hybrid DFT (HSE06) gives tetragonal Sr$_2$ZrRuO$_6$ [I4/m] ((001) in-plane biaxial strain of -4.5%, no out-of-plane cell relaxation) (remark: doubtful: the run may have ended in a false, metastable or unconverged electronic or spin state) a theoretical E$_{gap}$ of 0.00 eV. HSEsol predicts that orthorhombic SbNbO$_4$ [Cmmm] has a theoretical E$_{gap}$ of 1.11 eV. Experiment gives SbNbO4 (Pna21) a band gap of 3.1 eV (powder, diffuse reflectance). DFT-PBEsol predicts that rhombohedral EuHfP$_2$ [R-3m] (under 1.5 GPa pressure) has an average volume per atom of 20.0 A^3/atom. PET-OMat-S (machine-learned potential) predicts that vacancy-ordered double perovskite dicesium tin hexaiodide (-2% axial strain in the [111] direction) (remark: without LO-TO splitting) has a highest Γ-point phonon frequency of 150 1/cm. LAK predicts that orthorhombic BaPbZr$_2$O$_6$ [Pmm2] ((001) biaxial strain, ε = +1%) (remark: doubtful) has a harmonic mean of the directional hole effective masses of 1.751 m_e. DFT-PBE gives monoclinic Nb$_6$C$_5$ an average nearest-neighbor distance at the 5-coordinate Nb site of 2.220 Å. DFT (r2SCAN) gives CsCl-type ScAl an elastic stiffness c44 of 98.39 GPa and a Poisson's ratio (Hill) of 0.260. DFT-PBE predicts that monoclinic Y$_3$Sc$_2$InN$_6$ [P2/m] has a frequency of the lowest Γ-point optical mode (negative values denote imaginary frequencies) of 66.77 1/cm. LAK predicts that rhombohedral lithium scandium tetrafluoride (LiScF$_4$) [R-3m] (+4.5% [0001]/[1-100] shear strain) (remark: doubtful) has an electron effective mass m* of 7.39 m_e. PET-MAD-S 1.6 (machine-learned potential) gives Na5AgF6 [P2/m] (+0.8% uniaxial strain along [100]) an E$_{strain}$ of 0.159 meV atom⁻¹ and an applied uniaxial stress (σ > 0 for tension) of 0.513 GPa. SevenNet-l3i5 (machine-learned potential) predicts that In4NSb3 [P-4m2] has a frequency of the lowest Γ-point optical mode (negative values denote imaginary frequencies) of 31.61 1/cm. DFT (LDA) predicts that tetragonal SnCdSeTe [P4/nmm] (remark: without LO-TO splitting) has a highest Γ-point phonon frequency of 123 1/cm.